Simulation summary

## monoclinic Al2TaNbO8 in Cm, aluminum-site tin (site 1 of 2), substituted fraction x = 1/8
DFT-r2SCAN results
unit-cell parameter a: 12.24 angstrom
lattice constant b: 3.790 angstrom
unit-cell edge length c: 6.536 angstrom
doped-site bond distance d_avg, averaged over the 6 nearest neighbours: 2.031 angstrom
volume change per atom: 2.261 %

## tetragonal TaWB in P4/mbm
DFT-r2SCAN results
unit-cell parameter a: 5.648 angstrom
unit-cell edge length c: 4.858 angstrom
mass per unit volume: 16.10 g/cc
mean NN distance: 2.304 angstrom
average bond length from Ta to its 15 closest atoms: 2.835 angstrom

## cubic BaSrIn in F-43m
DFT-r2SCAN results
unit-cell parameter a: 8.286 angstrom
mass per unit volume: 3.967 g/cc
mean NN distance: 3.588 angstrom
shortest interatomic distance: 3.588 angstrom

## MoFe2Pt3 in P4/mmm
DFT-r2SCAN results
unit-cell parameter a: 2.730 angstrom
unit-cell edge length c: 11.55 angstrom
mass per unit volume: 15.30 g/cc
mean NN distance: 2.702 angstrom
average bond length from Mo to its 12 closest atoms: 2.761 angstrom

## La4Ni3O8 in Fmmm, Cl substituting for O (site 1 of 3), 1 in 16
DFT-r2SCAN results
unit-cell parameter a: 5.691 angstrom
lattice constant b: 5.690 angstrom
unit-cell edge length c: 26.35 angstrom
doped-site bond distance d_avg, averaged over the 2 nearest neighbours: 2.140 angstrom
volume change per atom: 4.928 %

## InAl6Sb7 in R3m, Ga substituting for In, 1 in 4
DFT-r2SCAN results
unit-cell parameter a: 4.397 angstrom
unit-cell edge length c: 75.31 angstrom
doped-site bond distance d_avg, averaged over the 4 nearest neighbours: 2.647 angstrom
volume change per atom: -0.729 %

## cubic BaCuSi in P213, barium-site yttrium, substituted fraction x = 1/8
DFT-r2SCAN results
unit-cell parameter a: 6.563 angstrom
doped-site bond distance d_avg, averaged over the 20 nearest neighbours: 3.646 angstrom
volume change per atom: -2.466 %

## LiBaP in P-6m2, Sr substituting for Ba, 1 in 8
DFT-r2SCAN results
unit-cell parameter a: 4.401 angstrom
unit-cell edge length c: 4.486 angstrom
doped-site bond distance d_avg, averaged over the 12 nearest neighbours: 3.357 angstrom
volume change per atom: -1.367 %

## tetragonal Nb4N5 in I4/m
DFT-r2SCAN results
unit-cell parameter a: 6.883 angstrom
unit-cell edge length c: 4.276 angstrom
experiment: a = 6.873, c = 4.298 Å (diffraction)

## tetragonal CdInAlSe4 in I-4, selenium-site phosphorus, substituted fraction x = 1/20
DFT-r2SCAN results
unit-cell parameter a: 5.982 angstrom
unit-cell edge length c: 10.97 angstrom
doped-site bond distance d_avg, averaged over the 3 nearest neighbours: 2.468 angstrom
volume change per atom: 0.092 %

## cubic ordered Zr0.75Ti0.25O2 in P-43m
DFT-r2SCAN results
unit-cell parameter a: 5.078 angstrom

## beta-magnesium molybdate, molybdenum-site tellurium (site 1 of 2), substituted fraction x = 1/4
DFT-r2SCAN results
unit-cell parameter a: 10.33 angstrom
lattice constant b: 9.236 angstrom
unit-cell edge length c: 7.037 angstrom
doped-site bond distance d_avg, averaged over the 4 nearest neighbours: 1.816 angstrom
volume change per atom: 0.317 %